First-principles data

Ge2CSi7 (P1, No. 1) by PBE -> cell volume per atom 18.5 Å³ per atom
Sn2In2Se5 (Cm, No. 8) by PET-OMat-S (machine-learned potential) -> cell volume per atom 28.2 Å³ per atom
Si2GeC (P-4m2, No. 115) by PBEsol -> cell volume per atom 14.9 Å³ per atom
Mn3Ir (P63/mmc, No. 194) by CHGNet 0.3.0 (machine-learned potential) -> cell volume per atom 11.8 Å³ per atom
NaLiTaNbO6 (R3) by MACE-MPA-0+D3(BJ) (machine-learned potential) -> cell volume per atom 11.5 Å³ per atom
A15 Nb3Au by PET-OMAD-S (machine-learned potential) -> cell volume per atom 17.3 Å³ per atom [expt.: volume = 17.66 Å³/atom (diffraction)]
MgZn3O4 (P-43m, No. 215) by PET-MAD-S 1.6 (machine-learned potential) -> cell volume per atom 11.8 Å³ per atom
MgCdGa4O8 (F-43m, No. 216) by PBEsol -> cell volume per atom 11.0 Å³ per atom
PtAlGa (F-43m, No. 216) by r2SCAN -> cell volume per atom 17.2 Å³ per atom
cristobalite-type AlPO4 (I-4) by PBE -> cell volume per atom 16.0 Å³ per atom [expt.: AlPO4 (P3121): volume = 12.89 Å³/atom (diffraction)]
InGaAsBi (R3m, No. 160) by PBEsol -> cell volume per atom 29.8 Å³ per atom
SnSi (Cmc21, No. 36) by GFN1-xTB (tight binding) -> cell volume per atom 27.5 Å³ per atom
normal spinel MgIn2O4 by LDA -> cell volume per atom 12.4 Å³ per atom
SnGe2S5O (P1, No. 1) by r2SCAN -> cell volume per atom 23.5 Å³ per atom
Li2Ag2Sn2Sb3As (Fmm2, No. 42) by PBE -> cell volume per atom 27.2 Å³ per atom
Fe4MnCo2Pt (P4/mmm, No. 123) by r2SCAN -> cell volume per atom 12.4 Å³ per atom
MoAs2 (C2/m, No. 12) by r2SCAN -> cell volume per atom 17.0 Å³ per atom [expt.: MoAs2 (C2): volume = 16.77 Å³/atom (diffraction)]
β-TeO2 (Pbca) by SevenNet-0+D3(BJ) (machine-learned potential) -> cell volume per atom 14.7 Å³ per atom [expt.: volume = 15.36 Å³/atom (diffraction)]
TlBiCl4 (Cmmm) by AM05 -> cell volume per atom 35.8 Å³ per atom
In4N3Cl3 (Cm, No. 8) by MACE-MPA-0 (machine-learned potential) (remark: doubtful: it relaxed to a cell whose proportions differ from the given one's by over 8%) -> cell volume per atom 22.5 Å³ per atom
Cs2Zn2Cl3Br3 (P-6m2) by PET-OMAD-S (machine-learned potential) -> cell volume per atom 29.0 Å³ per atom
AuYS2 (P3m1) by PET-OMAD-S (machine-learned potential) -> cell volume per atom 23.4 Å³ per atom
Nb2Cd3P4 (P-43m) by r2SCAN -> cell volume per atom 22.1 Å³ per atom
Ag2As2S3TeSe2 (Cm) by PBE -> cell volume per atom 25.5 Å³ per atom
NbS2 (P42/mnm, No. 136) by SevenNet-0 (machine-learned potential) -> cell volume per atom 21.0 Å³ per atom
AlInPSb (Pmm2, No. 25) by PBEsol -> cell volume per atom 27.0 Å³ per atom
Co3Al4 (Cm, No. 8) by EAM (force field) -> cell volume per atom 14.2 Å³ per atom
B11 ZrAg by PBEsol -> cell volume per atom 19.4 Å³ per atom [expt.: volume = 19.85 Å³/atom (diffraction)]
InGaAlP3 (Cm) by r2SCAN -> cell volume per atom 22.0 Å³ per atom
AlCo (P4/mmm, No. 123) by optB88-vdW -> cell volume per atom 11.7 Å³ per atom
Al2PSb (R3m) by r2SCAN -> cell volume per atom 24.8 Å³ per atom
Ti3InO6 (R3, No. 146) by SevenNet-0 (machine-learned potential) -> cell volume per atom 11.5 Å³ per atom